Computed values

r2SCAN meta-GGA predicts that hexagonal MnCu3 (space group No. 194) has a maximum magnetic moment on an individual atom of 3.54 Bohr magnetons, a μ_0M of 0.00 T, a spin polarization ratio at the Fermi energy (absolute value) of 0.0 % and an energetic preference for ferromagnetism over the lowest-lying alternative ordering of -238 meV per magnetic atom.

HSE06 hybrid DFT gives trigonal lithium hexafluorotitanate (Li2TiF6) (space group No. 162) a theoretical minimum direct band gap of 6.98 eV.

r2SCAN meta-GGA predicts that cubic Ti4Re3Cu (space group No. 229) has a formation energy per atom of -0.36 eV atom⁻¹.

HSEsol predicts that cubic ordered AlAs0.25P0.75 (space group No. 215) has a net magnetization of 0.00 μB per atom.

r2SCAN meta-GGA predicts that WCl4 (space group Cmmm) has a crystal density of 4.24 g cm⁻³ and a cohesive energy E_c of 3.60 eV atom⁻¹. Experiment gives WCl4 (C2/m) a cohesive energy of 3.76 eV per atom (heats of formation). Experiment gives WCl4 (orthorhombic) a density of 4.624 g/cm³.

the RPA on the volume (on PBEsol's orbitals) predicts that Na2MgSi5O12 (space group C2) has a RPA equilibrium volume of 10.13 A^3/atom. When Na2MgSi5O12 (P2/c) is measured, the volume is 10.20 Å³/atom (diffraction).

r2SCAN meta-GGA gives orthorhombic ThMnH8 (space group No. 38) a volume per atom of 7.2 A^3/atom.

r2SCAN+U predicts that brownmillerite Ca2MnGaO5 (space group No. 46) has a current spin polarization along the optimal direction of 0.0 %, a maximum altermagnetic splitting ΔE_max of 0.00 eV, an average AM spin splitting of 0.000 eV and an energy by which the lowest altermagnetic ordering is favored over its best non-AM competitor of -11.6 meV per magnetic atom.